ordered In$_{0.5}$GaAl$_{0.5}$O$_{3}$ [Cm, monoclinic], Zn on the Ga site (4-fold site), 1 in 8 by r2SCAN (remark: doubtful: it includes the strain energy of another functional's geometry) -> ΔE$_{sub}$ 3.1 eV
C40 CrSi$_{2}$ by SevenNet-0 (machine-learned potential) -> cell volume per atom 12 Å³/atom [experiment: volume = 12.02 Å³/atom (diffraction)]
HfSn$_{3}$S$_{6}$Se$_{2}$, two-dimensional (2D) nanosheet by rev-vdW-DF2 (remark: doubtful: it includes the strain energy of another functional's geometry) -> ΔE$_{mix}$ vs. isostructural 2D Sn$_{2}$S$_{3}$Se and 2D Hf$_{2}$S$_{3}$Se 46.02 meV atom⁻¹
ordered Si$_{0.5}$Ge$_{0.5}$ [Pmma, orthorhombic], In on the Si site, 1 in 16 by PBE (remark: doubtful) -> ΔE$_{sub}$ 0.9 eV
PdCoIr2Si8 [Cmmm], Fe substituting for Ir, 1 in 4 by r2SCAN -> ΔE$_{sub}$ 1.3 eV
TaNb$_{2}$C$_{3}$ [P2/m, monoclinic], neutral missing C atom (site 3 of 4), 24-atom cell, from the pure elements by PBEsol -> defect formation energy 0.5 eV
NbC, (001)-oriented slab, about 11 Å thick, with V for the outermost Nb by PBE -> electron work function 4.4 eV
PtSeTe [P$\bar{3}$m1, trigonal], (11$\bar{2}$0) slab, 7.8 Å film by PBE -> electronic density of states near the Fermi level (within about 0.2 eV) 0.580 states/eV per atom
ordered In$_{0.5}$Al$_{0.5}$N [R3m, rhombohedral], (11$\bar{2}$0) slab, 8.3 Å film by PET-MAD-S 1.6 (machine-learned potential) -> surface energy γ 1.6 J/m^2
ordered In$_{0.75}$Ga$_{0.25}$Se [Cm, monoclinic], two-dimensional (2D) nanosheet, 2 layers by HSE06@PBE -> theoretical bandgap energy 1.6 eV
AlB$_{5}$N$_{6}$ [P$\bar{6}$2m, hexagonal] by r2SCAN (remark: doubtful: it includes the strain energy of another functional's geometry) -> ΔE$_{f}$ -1.2 eV atom⁻¹
ordered CdI$_{1.5}$Cl$_{0.5}$ [R$\bar{3}$m, rhombohedral], neutral Cd interstitial, 24-atom cell, from the pure elements by MACE-MPA-0+D3(BJ) (machine-learned potential) -> defect formation energy 1.0 eV
SiO$_{2}$ [I$\bar{4}$, tetragonal], (110) slab, 18.8 Å film by BKS (force field) (remark: doubtful) -> surface energy γ 2.5 J/m^2 [experiment: SiO2 (phase not stated): mean surface energy = 0.287 J/m²]
2H-MoS$_{2}$ [P6$_{3}$/mmc, hexagonal], neutral missing Mo atom, 24-atom cell, S-rich by PET-OMat-S+D3(BJ) (machine-learned potential) -> defect formation energy 3.6 eV
BiSbSeTe2 [R3m], sheet, 1 layer by LDA (remark: doubtful) -> electron affinity χ 5.0 eV
Fe$_{2}$CoNi [I$\bar{4}$m2, tetragonal] by MEAM (force field) -> cell volume per atom 11 Å³/atom
monoclinic InGaO3 [C2/m], (001) surface, 17.9 Å film by LDA -> theoretical minimum direct energy gap 0.383 eV [experiment: bulk InGaO3 (β-Ga2O3 type, C2/m): band gap = 3.3 eV (approximate)]
ordered InSe$_{0.75}$S$_{0.25}$, Cd on the In site (site 4 of 4) in a sheet, 25% Cd by PBEsol -> unit-cell parameter a 4.056 Å, b 6.999 Å, distance between the outermost atomic planes 5.218 Å, average distance from the impurity site to the 4 nearest atoms 2.630 Å, change in the in-plane area per atom 5.270 %
LaAuAl$_{3}$ [I4mm, tetragonal], (100) slab, 6.5 Å film by vdW-DF-cx -> electron work function 3.7 eV
HfZr$_{5}$N$_{6}$ [C2/m, monoclinic] by LDA -> electronic density of states near the Fermi level (within about 0.4 eV) 0.318 states/eV per atom
TiNiAl$_{2}$ [I4/mmm, tetragonal] by LDA (remark: doubtful: it includes the strain energy of another functional's geometry) -> ΔE$_{f}$ -0.3 eV atom⁻¹
Sc$_{2}$AlGa$_{3}$N$_{6}$ [C2/m, monoclinic] by PBE -> orientationally averaged effective hole mass (harmonic average) 0.623 m_e
half-Heusler TiNiSi, (110) slab, 3.9 Å film by PBEsol -> electron affinity χ 4.1 eV
CdHgZnS3 [P3m1] by PET-MAD-S 1.6 (machine-learned potential) -> cell volume per atom 24 Å³/atom
ordered ZnGe$_{0.5}$Sn$_{0.25}$Si$_{0.25}$N$_{2}$ [P1, triclinic] by PBE -> low-frequency dielectric constant 11
TiNbN2 [Pmm2], Hf substituting for Nb, 1 in 8 by PET-OMAD-S (machine-learned potential) -> ΔE$_{sub}$ -0.2 eV
Al$_{3}$PAsSb [P3m1, trigonal] by PBEsol -> G$_{Hill}$ 36.37 GPa, polycrystalline Young's modulus (Hill) 92.56 GPa, C$_{11}$ 122.3 GPa, C$_{12}$ 42.37 GPa
La$_{2}$MnGa$_{6}$ [Fm$\bar{3}$m, cubic] by PW91 -> ΔE$_{f}$ -0.6 eV atom⁻¹
ordered Hf$_{0.75}$Zr$_{0.25}$N [Pmmm, orthorhombic], C on the N site (site 1 of 3), 25% C by LDA -> electronic density of states near the Fermi level (within about 0.4 eV) 0.280 states/eV per atom
MnBi$_{2}$Se$_{4}$ [P$\bar{1}$, triclinic], neutral missing Se atom (site 3 of 4), 28-atom cell by r2SCAN (remark: not the ground state) -> total spin magnetic moment of the cell 20 μB, maximum atom-resolved spin moment 4.282 μB
InAl$_{2}$Sb$_{3}$ [P3m1, trigonal], neutral In interstitial, 36-atom cell, from the pure elements by PET-OMAD-S (machine-learned potential) -> defect formation energy 1.2 eV
TiAg$_{3}$ [Imm2, orthorhombic] by PBE (remark: doubtful: the cell and its end members may not have kept one structure) -> mixing energy relative to Ti and Ag in the P63/mmc structure 144.4 meV atom⁻¹